| Formula | Symmetry | System | Functional | Result | experimental value |
|---|---|---|---|---|---|
| CoMn3Nb2 | P63/mmc | - | r²SCAN | highest magnetic moment on any atom 2.76 μB; saturation magnetic polarisation J_s 0.00 T; Fermi-level spin polarization magnitude 0.00 %; ferromagnetic stabilization energy relative to the lowest competing magnetic order -52 meV per magnetic atom | - |
| TaNbC2 | R-3m | - | the RPA on two polymorphs (on r²SCAN's orbitals) | E_RPA − E_RPA(other polymorph) 12 meV atom⁻¹ | - |
| CuHg2GaS4 | I-4 | - | r²SCAN | mass per unit volume 6.27 g/cm^3; decomposition energy ΔE_d (compound minus competing phases) 18 meV atom⁻¹; cohesive energy E_c 2.88 eV per atom | - |
| LiBH3 (010) surface | C2/m | - | r²SCAN+rVV10 | surface energy σ 0.30 J/m2 | - |
| CuGdBaTe3 | Cmcm | - | r²SCAN | calculated VBM–CBM gap 0.85 eV | - |
| WY2O6 | P42/mnm | - | r²SCAN | mean atomic volume 13.5 A^3/atom | WY2O6 (P212121): volume 12.98 Å³/atom (diffraction) |
| GaZn2AgS4 (102) surface | I-42m | - | r²SCAN | surface energy σ 0.50 J/m2 | - |
| AlCo3Mn2 | Cmmm | j: 0.38, double counting: fixed, bands: r2scan, kelvin: 600 | r²SCAN+DMFT at 600 K with J = 0.38 eV and a fixed double counting, paramagnetic | DMFT bandgap E_g in the PM phase 0.0 eV; largest persistent on-site moment along one axis in the paramagnetic DMFT solution 0.90 μB; largest instantaneous local magnetic moment along one axis from DMFT 1.98 μB | - |
| Ti10Si3As3 | P-62m | - | r²SCAN | G 74 GPa; elastic modulus 188 GPa | - |
| wurtzite CdS | - | - | r²SCAN+rVV10 | mean atomic volume 25.1 A^3/atom | volume 25.12 Å³/atom (diffraction) |
| ZrGe2O6 | P42/mnm | - | G0W0 from r²SCAN (with r²SCAN's spin-orbit coupling added) | calculated spin-orbit-corrected G0W0 minimum direct gap 5.02 eV; calculated E_g,dir − E_g (G0W0+SOC) 0.00 eV | - |
| Mg2O(SO4) | C2/m | (100) surface | r²SCAN | surface energy σ 0.53 J/m2 | - |